DFT results

- Zn15Hf16RuO48 [R3, no. 146]: HSE06 atomic volume 11.6 A^3/atom
- TlPO3 [P-421c]: HSE06 atomic volume 17.2 A^3/atom
- WTeSe [C2/m, no. 12]: rev-vdW-DF2 atomic volume 23.8 A^3/atom
- Ge2SiN4 [Imma]: r2SCAN atomic volume 9.4 A^3/atom
- Ba2Sr2ZnSc2HfO8Te2 [I-4m2, no. 119]: r2SCAN atomic volume 17.8 A^3/atom
- RhTaO4 [Pca2_1, no. 29]: HSEsol atomic volume 10.8 A^3/atom
- Pb2Sc4GeO12 [P-1, no. 2], treated as non-magnetic: r2SCAN atomic volume 11.6 A^3/atom
- Co2NiAl3 [P-3m1, no. 164]: r2SCAN atomic volume 11.6 A^3/atom
- Ag2Mg7SnTe10 [P2, no. 3]: r²SCAN+rVV10 atomic volume 33.4 A^3/atom
- In3AsSe2 [P3m1, no. 156]: r²SCAN+rVV10 atomic volume 29.1 A^3/atom
- zirconium titanate (ZrTiO4) [C2/c, no. 15]: r²SCAN+U atomic volume 10.6 A^3/atom
- NaLa4Co2Zn2B2 [I4/mmm, no. 139]: r²SCAN+rVV10 atomic volume 22.2 A^3/atom
- zinc blende SnSi: r²SCAN+rVV10 atomic volume 27.0 A^3/atom
- Nb11MnSi24 [C222, no. 21]: r2SCAN atomic volume 14.4 A^3/atom
- Cu3Be4Al5O16 [P-1]: r²SCAN+U atomic volume 8.4 A^3/atom
- BaPtSi [I4_1md, no. 109]: r2SCAN atomic volume 25.0 A^3/atom
- ScAlTe3 [Cmc2_1, no. 36]: r2SCAN atomic volume 32.6 A^3/atom
- indium orthophosphate (InPO4) [I4_1/amd, no. 141]: HSE06 atomic volume 11.0 A^3/atom; vs measured: InPO4 (Cmcm): volume 11.75 Å³/atom (diffraction)
- Ge4As2Te [R-3m, no. 166]: r²SCAN+D4 atomic volume 21.5 A^3/atom
- rock salt columbium carbide [Fm-3m, no. 225]: r2SCAN atomic volume 11.3 A^3/atom; vs measured: volume 11.16 Å³/atom (diffraction)
- Tl2ZrO3 [Pnma, no. 62]: r2SCAN atomic volume 22.1 A^3/atom
- TlAgF2 [Pnma, no. 62], treated as non-magnetic: r2SCAN atomic volume 17.0 A^3/atom
- lanthanum sesquioxide (La2O3) [P6_3mc, no. 186]: r²SCAN+rVV10 atomic volume 16.3 A^3/atom; vs measured: La2O3 (Ia-3): volume 18.62 Å³/atom (diffraction)
- skutterudite cobalt triarsenide: r2SCAN atomic volume 17.2 A^3/atom; vs measured: volume 17.26 Å³/atom (diffraction)